{"formula": "Mo2B3", "sg": "Imm2", "xc": "HSE12s", "lowest zone-centre optic mode frequency (negative when imaginary) [cm^-1]": 194.1}
{"formula": "Al2GaAs3", "sg": "R3", "xc": "DD-r2SCANH", "calculated E_gap [eV]": 2.05}
{"formula": "In2Al5As6P", "sg": "R3m", "xc": "DFT (r2SCAN)", "CBM effective mass [m0]": 0.34}
{"formula": "AlMo7", "sg": "P4/mmm", "xc": "r2SCAN+D3(BJ)+SOC", "calculated E_gap [eV]": 0.00}
{"formula": "ZrMn2S6", "sg": "P-3m1", "xc": "rVV10", "lowest zone-centre optic mode frequency (negative when imaginary) [cm^-1]": 29.01}
{"formula": "Gd2Ru3Pt", "sg": "R-3m", "xc": "DFT (r2SCAN)", "remark": "doubtful", "net magnetization [μB/atom]": 2.16}
{"formula": "2H-ScCuO2", "case": "under uniaxial strain of -3% in the [1-100] direction", "xc": "rigid-ion Morse (force field)", "volume [Å3/atom]": 12.5, "experiment": "unstrained ScCuO2 (P63/mmc): volume = 12.79 Å³/atom (300 K, diffraction)"}
{"formula": "Mg2GeSiSb4", "sg": "I-4", "xc": "DFT (r2SCAN)", "CBM effective mass [m0]": 0.38}
{"formula": "SnGe3O6", "sg": "R3", "case": "at 1.5 GPa", "xc": "hybrid DFT (HSE06)", "calculated E_gap [eV]": 3.78}
{"formula": "Sc3Co6Cd2In", "sg": "C2/m", "xc": "DFT-PBEsol", "average DOS within approximately ±0.4 eV of the Fermi level [states/eV per atom]": 1.062, "electron spin polarization in an energy window around EF [%]": -28.19, "GH [GPa]": 61.40, "modulus of elasticity (Hill average) [GPa]": 161.0, "Γ-point frequency of the computational cell's topmost phonon branch [cm^-1]": 267.3, "maximum local spin moment [μ_B]": 0.256}
{"formula": "CaAg2Au3", "sg": "R3m", "xc": "DFT-PBEsol", "average DOS within approximately ±0.4 eV of the Fermi level [states/eV per atom]": 0.360, "GH [GPa]": 35.42, "modulus of elasticity (Hill average) [GPa]": 95.84, "Γ-point frequency of the computational cell's topmost phonon branch [cm^-1]": 237.7, "CaAu5–CaAg5 mixing energy (F-43m endmembers as reference) [meV per atom]": -50.41, "VRH Poisson's ratio": 0.353}
{"formula": "VMoSSe3", "sg": "P3m1", "xc": "DFT (LDA)", "remark": "doubtful: it includes the strain energy of another functional's geometry", "formation energy [eV per atom]": -0.82}
{"formula": "RuCu2Al2", "sg": "Cm", "xc": "r2SCAN+rVV10+SOC", "average DOS within approximately ±0.2 eV of the Fermi level [states/eV per atom]": 0.292}
{"formula": "Al2B3N5", "sg": "I-4m2", "case": "at 2 gigapascals", "xc": "DFT-PBEsol", "volume [Å3/atom]": 7.5}
{"formula": "LaCuTe", "sg": "P4/nmm", "xc": "hybrid DFT (HSE06)", "lowest zone-centre optic mode frequency (negative when imaginary) [cm^-1]": -44.82}
{"formula": "Mg2Ir3Zn3", "sg": "Amm2", "xc": "DFT-PBEsol", "room-temperature resistivity [μΩ-cm]": 20.4}
{"formula": "BaCaSn3O8", "sg": "Cm", "xc": "r2SCAN+rVV10", "direction-averaged hole mass mh (harmonic mean) [m0]": 2.561}
{"formula": "CsK2P", "sg": "Fm-3m", "xc": "PET-MAD-S 1.6 (machine-learned potential)", "K0 [GPa]": 19}
{"formula": "TiN", "xc": "MEAM (force field)", "volume [Å3/atom]": 9.6, "experiment": "volume = 9.49 Å³/atom (diffraction)"}
{"formula": "Be4SO3", "sg": "P-43m", "xc": "DFT-PBEsol", "static k value": 9.3}
{"formula": "BaAgCuZn", "sg": "R3m", "xc": "SevenNet-l3i5 (machine-learned potential)", "K0 [GPa]": 44}
{"formula": "Ga5AlN2P4", "sg": "P3m1", "case": "under biaxial strain of +1.6% in the (11-20) plane", "xc": "DFT (r2SCAN)", "volume [Å3/atom]": 17.6}
{"formula": "CsAg3Br4", "sg": "Pm-3m", "xc": "DFT-PBEsol", "CBM effective mass [m0]": 0.21}
{"formula": "zinc-blende CaSe", "xc": "MACE-MPA-0 (machine-learned potential)", "volume [Å3/atom]": 36.5}
{"formula": "WMoIrRu", "sg": "Pmmm", "xc": "PET-OMat-S (machine-learned potential)", "volume [Å3/atom]": 15.0}
{"formula": "MgLa2GeO6", "sg": "R-3", "case": "at 10 gigapascals", "xc": "DFT-PBEsol", "calculated E_gap [eV]": 4.38}
{"formula": "chalcopyrite AgInTe2", "case": "under biaxial strain of -1.6% in the (100) plane", "xc": "GW (G0W0 from HSE06)", "calculated E_gap [eV]": 1.10, "experiment": "unstrained AgInTe2 (I-42d): band gap = 1.0 eV (approximate)"}
{"formula": "Cu2InGaS4", "sg": "I-4", "case": "[001]–[110] shear strain: +3.6%", "xc": "PET-OMat-S (machine-learned potential)", "lowest zone-centre optic mode frequency (negative when imaginary) [cm^-1]": 69.90}
{"formula": "YTaN2", "sg": "P63/mmc", "xc": "DFT (r2SCAN)", "density [g/cc]": 10.26, "nearest-neighbor distance averaged over all atoms [angstrom]": 2.269, "a-axis lattice constant [angstrom]": 3.172, "unit-cell parameter c [angstrom]": 11.07, "average distance from the Ta site to its 6 nearest neighbors [angstrom]": 2.242}
{"formula": "TiAlC2", "sg": "P3m1", "case": "on the lattice of WAlC2", "xc": "LAK", "average DOS within approximately ±0.2 eV of the Fermi level [states/eV per atom]": 0.567, "mean carrier speed at the Fermi energy [10⁵ m/s]": 1.240, "electron spin polarization in an energy window around EF [%]": -99.77, "maximum local spin moment [μ_B]": 0.325}
{"formula": "TiRh2Al", "sg": "P4/mmm", "xc": "DFT (r2SCAN)", "volume [Å3/atom]": 14.1}
{"formula": "Sc2IrCu", "sg": "Fm-3m", "xc": "DFT (LDA)", "average DOS within approximately ±0.2 eV of the Fermi level [states/eV per atom]": 0.582, "mean carrier speed at the Fermi energy [10⁵ m/s]": 4.799}